Simulation summary

compound, symmetry, system, method, remark, result, lab value
VRhCoZn, "I-4m2, #119", at 20 GPa, PET-MAD-S 1.6 (machine-learned potential), -, wavenumber of the lowest-lying optical phonon at the Brillouin zone centre (negative if imaginary) 192.8 1/cm, -
β-PbO, Pbcm, +0.5% biaxial strain in the (100) plane, HSE06 hybrid DFT, -, calculated electronic band gap 2.96 eV, "unstrained PbO (massicot, Pbcm): band gap = 2.8 eV"
ordered Mg0.2Cd0.8Se, "R3m, #160", "+2.4% biaxial strain in the (0001) plane, other dimensions held", r2SCAN meta-GGA, -, wavenumber of the lowest-lying optical phonon at the Brillouin zone centre (negative if imaginary) 26.48 1/cm, -
Ba2RuZnO6, "Fm-3m, #225", +1% uniaxial strain along [111], r2SCAN meta-GGA, not the ground state, calculated electronic band gap 0.00 eV, -
Ta2Ti2GeSi, "P4mm, #99", on the lattice of Zr2Ti2GeSi, HSE06 hybrid DFT, -, electronic density of states near the Fermi level (within about 0.2 eV) 0.559 states/eV per atom, -
Pt3Al, "Pm-3m, #221", -3.6% biaxial strain in the (001) plane, DFT-LDA, -, wavenumber of the lowest-lying optical phonon at the Brillouin zone centre (negative if imaginary) 100.7 1/cm, -
MgAgCu2, "I-4m2, #119", -, r2SCAN meta-GGA, -, V/N 14.5 Å^3/atom, -
ordered CdS0.8Se0.2, "Cm, #8", +3% uniaxial strain along [010], HSE06 hybrid DFT, -, V/N 26.4 Å^3/atom, -
Cd3BiClI2, "Pm, #6", -, DFT (PBEsol), -, heat of formation -0.48 eV per atom, -
ThCr2Si2-type LaCo2Si2, -, -, r2SCAN meta-GGA, -, density 6.481 g cm⁻³; ⟨dNN⟩ 2.444 Å; length of lattice vector a 3.938 Å; c lattice constant 10.34 Å; Co-site bond length averaged over the 4 nearest neighbours 2.269 Å, "a = 4.018, c = 10.08 Å (diffraction)"
K3NbO4, Imm2, -, SCAN+rVV10, -, heat of formation -2.37 eV per atom, -
HHgCl3, "P-1, #2", -, HSE06+D3, -, wavenumber of the lowest-lying optical phonon at the Brillouin zone centre (negative if imaginary) 18.64 1/cm, -
NbV2Au3, "P4/mmm, #123", -, DFT (PBEsol), -, "C33 269.3 GPa; C44 122.0 GPa; ħω_p (directional average) 5.843 eV; free-carrier plasma energy in the ab plane 6.477 eV; bare c-axis plasma frequency ωp,c 4.304 eV; ρ0λ averaged over transport directions 6.792 10⁻¹⁶ Ω m²", -
Ta3Pd2Zn, P4mm, -, MACE-MPA-0 (machine-learned potential), -, wavenumber of the lowest-lying optical phonon at the Brillouin zone centre (negative if imaginary) 52.44 1/cm, -
Sc2SnTe, R3m, -, HSE06 hybrid DFT, without LO-TO splitting, highest Γ-point phonon frequency 237 1/cm, -
BiSbSe3, Pmn21, -, DFT-LDA, -, heat of formation -0.32 eV per atom, -
InAl2P2Bi, "Cm, #8", -, DFT-LDA, -, V/N 24.6 Å^3/atom, -
LaAl2Si2, "P-3m1, #164", +3% biaxial strain in the (0001) plane, HISS, -, electronic density of states near the Fermi level (within about 0.2 eV) 0.298 states/eV per atom; strain energy per atom 16.25 meV per atom; mean in-plane stress (negative in compression) 3.782 GPa, -
MgHfIrZn, F-43m, -, HSE06 hybrid DFT, -, electronic density of states near the Fermi level (within about 0.2 eV) 0.454 states/eV per atom; average band velocity magnitude at EF 5.860 10⁵ m/s, -
Hf2PtS5Se, "P3m1, #156", -1% uniaxial strain along [1-100], rVV10, -, strain energy per atom 0.921 meV per atom; tension-positive uniaxial stress -1.342 GPa, -
AuCNS, R3m, -, rev-vdW-DF2, -, me* 0.49 m_e, -
LiAuGe2, P-6m2, -, DFT-LDA, -, V/N 28.5 Å^3/atom, -
NaInGeO4, "I-4, #82", -, DFT (PBEsol), -, wavenumber of the lowest-lying optical phonon at the Brillouin zone centre (negative if imaginary) 136.3 1/cm, -
Co5Pd, "P-3m1, #164", at 10 GPa, PBEsol+DMFT, -, largest long-lived d-shell local moment in the paramagnetic state 0.974 μ_B; max. instantaneous d moment 1.680 μ_B; mass enhancement m*/m 2.323, -
VMo3, "Immm, #71", -, HSE06 hybrid DFT, -, V/N 14.8 Å^3/atom, -
Sr3Ca2ZnN3Cl3, Cm, -, PET-MAD-S 1.6+D3(BJ) (machine-learned potential), -, transverse acoustic velocity vT in polycrystalline form 3.097 km/s; Debye temperature (elastic) 376.8 K, -
ZrIn2Ga, "I4/mmm, #139", at 0.5 GPa, TPSS, -, electronic density of states near the Fermi level (within about 0.2 eV) 0.302 states/eV per atom; average band velocity magnitude at EF 7.230 10⁵ m/s, -
MgZn3SSe3, "Cm, #8", -, r2SCAN meta-GGA, -, wavenumber of the lowest-lying optical phonon at the Brillouin zone centre (negative if imaginary) 58.15 1/cm, -
SrThBr6, "R-3, #148", "+2% biaxial strain in the (0001) plane, other dimensions held", DFT (PBEsol), -, wavenumber of the lowest-lying optical phonon at the Brillouin zone centre (negative if imaginary) 33.33 1/cm; one-third of the trace of the high-frequency dielectric tensor 3.345; long-wavelength index of refraction (isotropic average) 1.829; birefringence Δn (ne − no) 0.015, -
Ba5SrS2Se4, "C2/m, #12", -, DFT (PBEsol), -, V/N 33.1 Å^3/atom, -
3R-copper aluminum oxide, -, +1% biaxial strain in the (10-10) plane, r2SCAN meta-GGA, without LO-TO splitting, highest Γ-point phonon frequency 751 1/cm, "unstrained CuAlO2 (rhombohedral delafossite, R-3m): highest zone-centre phonon = 767.2 cm⁻¹ (Raman spectroscopy)"
InGaAl2O6, R-3, -1% uniaxial strain along [0001], r2SCAN meta-GGA, -, V/N 10.4 Å^3/atom, -